DFT results

* SrGeSe2 in P21/c: r²SCAN+rVV10 incompressibility 30 GPa
* Sc8RuAg2 in No. 12: DFT-r2SCAN crystallographic density D_x 4.73 g cm⁻³, energy relative to competing phases 105 meV atom⁻¹, cohesive energy per atom 4.19 eV/atom, electronic density of states at the Fermi level N(E_F) 0.98 per eV per atom
* gadolinium molybdate in No. 15, temperature: 300: Boltzmann equation in PET-OMat, on a structure that the potential relaxed and DFT didn't mode-averaged relative phonon linewidth ⟨Γ/ω⟩ (MLFF + BTE, 300 K) 2.68 %, relative coherence contribution to the lattice thermal conductivity at room temperature (BTE, machine-learned potential) 19.20 %, 4ph share of the total scattering rate of heat-carrying phonons at room temperature (phonon BTE with an ML potential) 5.1 %, κ-weighted median phonon MFP (MLIP, BTE, 300 K) 18.3 nm
* BaPdGe2 in No. 59: DFT-r2SCAN imaginary part of the interband dielectric function averaged over 800–2500 nm 12.3, average 700–1350 nm optical absorption per particle volume for a small spherical nanoparticle in water 7.3 μm² per μm³, average 400–700 nm optical absorption per particle volume for a small spherical nanoparticle in water 15.4 μm² per μm³
* Sr2La2MgTi3O12 in P1: r²SCAN, static, by perturbation theory largest static nonlinear optical coefficient d for parallel polarisations 4.83 pm/V, powder average of the second-order non-linear coefficient d at zero frequency 2.66 pm/V
* Bi2SnS4 in No. 166: rev-vdW-DF2 ΔH_f -0.43 eV/atom
* NaGaSi2O6 clinopyroxene: DFT-r2SCAN volume per atom 10.4 Å3/atom; vs observed: volume = 10.40 Å³/atom (110 K, diffraction)
* CaCdSn2As4 in No. 82: r²SCAN+rVV10 BTE-calculated LTC along the a axis at room temperature using r2SCAN 1.25 W m-1 K-1, phonon thermal conductivity along b at room temperature from r²SCAN Boltzmann transport calculations 1.25 W m-1 K-1, lattice thermal conductivity κ_L in the c direction at room temperature from the phonon BTE with the r2SCAN functional 1.03 W m-1 K-1, MFP below which phonons contribute 50% of κ_lat at room temperature (r²SCAN, BTE) 5.6 nm, isotopically pure average lattice thermal conductivity at room temperature (r2SCAN, BTE) 1.18 W m-1 K-1, 4-phonon to total scattering rate ratio for heat-carrying modes (phonon BTE, r2SCAN, 300 K) 14.3 %
* CuMnVO4 in No. 63, temperature: 300, grain: 50: Boltzmann equation in PET-OMat, on a structure that the potential relaxed and DFT didn't mode-averaged relative phonon linewidth ⟨Γ/ω⟩ (MLFF + BTE, 300 K) 25.16 %
* (101)-oriented V4Si2C surface in No. 55: DFT-r2SCAN E_vac − E_F 3.67 eV
* MgPt3O6 in No. 65: DFT-r2SCAN incompressibility 212 GPa
* Ga2MoO6 in No. 136: DFT-HSE06 volume per atom 10.3 Å3/atom
* MnCo2Al4 in P4/mmm: DFT-r2SCAN net magnetization 0.39 μB per atom
* Sm3GaS6 in No. 36: DFT-r2SCAN hydrostatic piezoelectric charge coefficient 1.1 pC/N, minimum principal piezoelectric strain coefficient for a field along the polar axis -1.15 pC/N, max. piezoelectric shear coefficient d_shear 3.1 pC/N, maximum thickness-shear electromechanical coupling coefficient k² 0.3 %
* Li2Ti3O6 in No. 70: DFT-PBEsol ΔH_f -2.84 eV/atom
* ferrous thiocyanate in No. 12: DFT-r2SCAN maximum local magnetic moment 3.24 μB, saturation magnetic polarisation J_s 0.00 T, energy of the lowest non-ferromagnetic order relative to the ferromagnetic state -13 meV per magnetic atom; vs observed: ordered moment = 4.95 μB (for Fe, 10 K, neutron powder diffraction)
* CuPS in No. 62: Boltzmann equation in r²SCAN+rVV10 (remark: without scattering by electrons) mean phonon thermal conductivity κ_ph at room temperature calculated using r2SCAN with van der Waals corrections 11.07 W m-1 K-1
* Ga4AsP3 in P-43m: DFT-r2SCAN BTE-calculated LTC along the a axis at room temperature using r2SCAN 50.25 W m-1 K-1, phonon thermal conductivity along b at room temperature from r²SCAN Boltzmann transport calculations 50.25 W m-1 K-1, lattice thermal conductivity κ_L in the c direction at room temperature from the phonon BTE with the r2SCAN functional 50.25 W m-1 K-1, MFP below which phonons contribute 50% of κ_lat at room temperature (r²SCAN, BTE) 368.7 nm, isotopically pure average lattice thermal conductivity at room temperature (r2SCAN, BTE) 52.32 W m-1 K-1, 4-phonon to total scattering rate ratio for heat-carrying modes (phonon BTE, r2SCAN, 300 K) 9.4 %
* CuAl2Se3I in No. 8: Boltzmann equation in r²SCAN coherence fraction κ_C/(κ_P + κ_C) at room temperature from r2SCAN BTE calculations 1.48 %, r2SCAN anisotropy ratio (max/min) of the lattice thermal conductivity κ_L at room temperature 2.24, lattice thermal conductivity along the least conductive direction at room temperature (r2SCAN) 2.89 W m-1 K-1, mean fractional phonon linewidth ⟨Γ/ω⟩ at room temperature from r²SCAN 1.7 %, average lattice thermal conductivity at room temperature from the Boltzmann transport equation with r2SCAN 4.38 W m-1 K-1
* SrMg4Ge2 in No. 136: DFT-r2SCAN shear elastic modulus 34 GPa, Young's modulus E 82 GPa
* VMnGa5 in Cmmm: DFT-r2SCAN volume per atom 15.0 Å3/atom
* Li2CdSnS4 in No. 82: DFT-r2SCAN incompressibility 39 GPa
* WAl5 in No. 182: r²SCAN, for the best-conducting or the mean polarisation (remark: above a zero of ε1 at 0.74 eV that is too damped to count) lowest plasmon energy ħω_p (highest-conductivity or averaged polarization) 18.32 eV
* lacunar spinel GaV4Se8 in F-43m: DFT-r2SCAN maximum local magnetic moment 1.28 μB, saturation magnetic polarisation J_s 0.22 T, absolute value of the spin polarization at E_F 75 %, energy of the lowest non-ferromagnetic order relative to the ferromagnetic state 11 meV per magnetic atom; vs observed: GaV4Se8 (rhombohedral distorted lacunar spinel, R3m): saturation moment per atom = 0.06538 μB (1.8 K, SQUID magnetometry)
* GdMgScO4 in No. 62: DFT-r2SCAN crystallographic density D_x 5.97 g cm⁻³, energy relative to competing phases 75 meV atom⁻¹, cohesive energy per atom 6.51 eV/atom
* HgZn2Te3 in No. 44, temperature: 600, bands: hse06, carriers: holes, doping: 19: r²SCAN's bands fitted to HSE06's (with spin-orbit coupling) band-gap energy of the bands employed, from HSE06 with spin-orbit coupling (SOC) 1.04 eV
* (110)-oriented Sc3ZnO surface in No. 221: DFT-r2SCAN E_vac − E_F 2.79 eV
* Ca4Cu3Ga in No. 25: DFT-PBEsol shear elastic modulus 18 GPa, Young's modulus E 48 GPa
* 1T-NbSe2 in P-3m1: Meep, on r²SCAN+rVV10 wire-grid polarisation extinction ratio for 365 nm light 16.2 dB, transmittance of the wire-grid polariser at a wavelength of 365 nm 72 %
* Y2Te3 in Fddd: strained cells' stresses (r²SCAN+rVV10) P-wave modulus (AMSET input) 66 GPa
* LiAg6F12 in No. 148: r²SCAN, with independent particles film extinction coefficient at 248 nm 0.46, film RI at 248 nm 1.31
* (22-1)-oriented AlICl2 surface in No. 12: r²SCAN+rVV10 surface energy γ 0.09 J/m2